Bi2 Mn1 Se4, 2D form by LDA → largest local spin magnetic moment μ_spin 4.082 Bohr magnetons
Cr2TiS4 (C2/m), +1% uniaxial strain along [001] by HSE06 → largest local spin magnetic moment μ_spin 2.785 Bohr magnetons
Hf1 N1 O1 Zr1 (R3m, #160) by MACE-MPA-0 (machine-learned potential) → cell volume per atom 12.3 Å3/atom
Al4 Cu1 Ru1 (P4/mmm, #123), -1% biaxial strain in the (001) plane by PBEsol → calculated Eg 0.00 eV
Al2 Mn1 Te4 (I-42m, #121), +1.8% shear strain between [001] and [100] by MACE-MPA-0 (machine-learned potential) → strain energy 0.628 meV atom⁻¹, shear stress component 0.345 GPa
Ag1 As1 Au1 K4 Sb1 (Cm, #8), +1.5% biaxial strain in the (001) plane by PBEsol → lattice parameter a 7.998 Å, unit-cell edge length b 10.34 Å, unit cell dimension c 6.086 Å, calculated density 4.341 g/cm³, avg. NN distance rNN 3.007 Å, distance from silver to the closest atom in its first coordination shell 2.530 Å
CuGaAsCl (I212121) by MACE-MPA-0 (machine-learned potential) (remark: doubtful: it relaxed to a cell whose proportions differ from the given one's by over 8%) → cell volume per atom 23.3 Å3/atom
O5 Ta2 (Cmmm, #65), -1.5% biaxial strain in the (010) plane by PBEsol → cell volume per atom 13.5 Å3/atom; vs measured: unstrained O5 Ta2 (Pmmm): volume 12.73 Å³/atom (diffraction)
Se6 Si1 W6 Zn1 (P-6, #174), at 9 GPa by revPBE → D(E) averaged from about 0.4 eV below to about 0.4 eV above EF 0.297 states/eV per atom
Co3 Fe1 Ni1 (R3m, #160) by r2SCAN → cell volume per atom 11.0 Å3/atom
BaHfNi4Al6 (P6/mmm), +2.4% biaxial strain in the (0001) plane by r2SCAN → D(E) averaged from about 0.4 eV below to about 0.4 eV above EF 0.602 states/eV per atom
ordered Cd0.5Zn0.5Sn2O5 (Amm2, #38) by PBEsol+U (remark: doubtful) → harmonic average of the effective mass of holes over crystal directions 1.216 m_0
ordered Sn0.375Ge0.625 (P3m1, #156), +0.75% uniaxial strain along [11-20] by PBEsol → strain averaged over the two transverse directions -0.220 %
ScGe2SbTe5 (P3m1) by HSE03 → calculated Eg 0.55 eV
Ag3Sb (Pmm2) by r2SCAN → D(E) averaged from about 0.2 eV below to about 0.2 eV above EF 0.288 states/eV per atom, average band velocity magnitude at EF 8.865 10⁵ m/s
C1 Si1 (Imm2, #44) by GFN1-xTB (tight binding) → cell volume per atom 11.7 Å3/atom; vs measured: C1 Si1 (R3m): volume 10.34 Å³/atom (diffraction)
SnGeO4 (Cmmm), +1.5% biaxial strain in the (001) plane by PBEsol → strain energy 4.434 meV atom⁻¹, average in-plane normal stress (+ tensile, − compressive) 4.616 GPa
ordered In0.4Ga0.4Al0.2As (R3m, #160) by PET-OMat-S (machine-learned potential) (remark: without LO-TO splitting) → highest phonon wavenumber at q = 0 (without LO–TO splitting) 348 cm^-1
Al1 Mn1 Ni1 (P63/mmc, #194), +2% uniaxial strain along [1-100], other dimensions held by revPBE → D(E) averaged from about 0.2 eV below to about 0.2 eV above EF 0.651 states/eV per atom, spin polarization P close to the Fermi level -41.41 %, largest local spin magnetic moment μ_spin 3.050 Bohr magnetons
B2 Fe1 Mo1 (Pmc21, #26), on the lattice of CrFeB2 by PBEsol → magnetic moment per atom 0.29 Bohr magnetons per atom
Nb2AuCuSi4 (P-4m2) by PET-MAD-S 1.6 (machine-learned potential) → cell volume per atom 14.8 Å3/atom
CsRbAg2F6 (P4/mmm), P4/mmm order with 33% unlike pairs by revTPSS (remark: doubtful: the cells may differ in a second way, such as a distortion that only some of them made, so their differences needn't come from the stated change) → D(E) averaged from about 0.4 eV below to about 0.4 eV above EF 0.278 states/eV per atom
Co1 Ni1 Si2 W8 (P422, #89) by PBEsol → heat of formation -0.15 eV per atom
Ba2 Sb1 (I4/mmm, #139), +1.8% shear strain between [110] and [001] by r2SCAN+rVV10 → D(E) averaged from about 0.2 eV below to about 0.2 eV above EF 0.482 states/eV per atom
Cd1 Cl3 Cs1 (R3m, #160), on the lattice of CsGeCl3 by PBE → calculated Eg 1.76 eV; vs measured: unstrained Cd1 Cl3 Cs1 (P63/mmc): optical gap 4.75 eV (optical absorption)
MgHgSeTe (P3m1) by PBE → heat of formation -0.59 eV per atom
In3GaS4 (P3m1) by HSE06@PBE → calculated Eg 1.57 eV
fcc Ir (Fm-3m) by PBE → calculated density 22.10 g/cm³, avg. NN distance rNN 2.734 Å, lattice parameter a 3.866 Å, average Ir-site bond length (12 nearest neighbors) 2.734 Å; vs measured: density 22.4 g/cm³ (from specific gravity), a = 3.84 Å (fcc, 298 K)
Ti3SnS8, sheet, on the lattice of Zr3SnS8 by HSEsol → calculated Eg 0.51 eV
Pd4SiGe3 (R3) by PET-OMat-S (machine-learned potential) → elastic stiffness coefficient c44 25.17 GPa
BCT-ZnO, -1% uniaxial strain along [001] by PBE → wavenumber of the lowest-lying optical phonon at the Brillouin zone centre (negative if imaginary) 55.15 cm^-1
CuF (P63mc) by AM05 → cell volume per atom 11.4 Å3/atom